First-principles data

At the HSE06 hybrid DFT level, monoclinic InGaSTe2 (Cc) ((001) in-plane biaxial strain of -0.5%) shows a theoretical smallest valence-to-conduction band gap at the same k-point of 2.132 eV.
At the r2SCAN meta-GGA level, orthorhombic GaAl2Sb3 (Imm2) shows a theoretical smallest valence-to-conduction band gap at the same k-point of 1.346 eV.
According to HSE06 hybrid DFT, monoclinic Sr4YSc7O16 (Pm) (2 GPa) has a theoretical smallest valence-to-conduction band gap at the same k-point of 5.172 eV.
According to DFT-LDA, orthorhombic Rb2CuAuC4 (Pmmm) (1 GPa) (remark: doubtful: it relaxed to a cell whose proportions differ from the given one's by over 8%) has a theoretical smallest valence-to-conduction band gap at the same k-point of 1.355 eV.
At the RS-DDH+SOC level, rhombohedral Ag2GeTeO6 (R3) shows a theoretical smallest valence-to-conduction band gap at the same k-point of 2.667 eV.
According to HISS, tetragonal BeZn4S5 (I-4m2) ((001) in-plane biaxial strain of +2.4%) has a theoretical smallest valence-to-conduction band gap at the same k-point of 4.260 eV, an E(ε) − E(0) of 7.139 meV per atom and an average in-plane stress (σxx + σyy)/2 (tensile > 0) of 2.527 GPa.
At the HSE06+D3(BJ) level, trigonal selenium (P3121) (+3% strain applied along the [0001] axis) shows a theoretical smallest valence-to-conduction band gap at the same k-point of 1.236 eV. When unstrained Se (P3221) is measured, the smallest direct gap is 1.95 eV (at an unstated temperature).
According to DFT-LDA, rhombohedral ordered Mg0.4Cd0.6S0.8Te0.2 (R3m) has a theoretical smallest valence-to-conduction band gap at the same k-point of 0.237 eV.
According to MS2, rhombohedral sodium bismuth sulfide (R3m) has a theoretical smallest valence-to-conduction band gap at the same k-point of 1.809 eV. Experimentally, NaBiS2 (alloy, Fm-3m) has a band gap of 1.4 eV (nanostructure, optical absorption).
At the r2SCAN meta-GGA level, As2GaN3 (P3m1) shows a theoretical smallest valence-to-conduction band gap at the same k-point of 0.477 eV.
At the MS1 level, AgCuHgGeS4 (I-4) shows a theoretical smallest valence-to-conduction band gap at the same k-point of 0.214 eV.
According to HSE06 hybrid DFT, Mg2PbGePAs3 (P1) has a theoretical smallest valence-to-conduction band gap at the same k-point of 1.130 eV.
According to OFR2, AlVO4 (F-43m) has a theoretical smallest valence-to-conduction band gap at the same k-point of 3.624 eV.
At the HSE06 hybrid DFT level, tetragonal ordered Ga0.2Al0.8P (I-4) shows a theoretical smallest valence-to-conduction band gap at the same k-point of 2.805 eV.
At the HISS level, ZnS (P3m1) shows a theoretical smallest valence-to-conduction band gap at the same k-point of 3.962 eV. Experiment gives ZnS (sphalerite, F-43m) a band gap of 3.6 eV (at Γ).
At the HSE06 hybrid DFT level, rhombohedral ZnAlBiTe (R3m) (using the ZnAlSbTe cell parameters) shows a theoretical smallest valence-to-conduction band gap at the same k-point of 1.225 eV.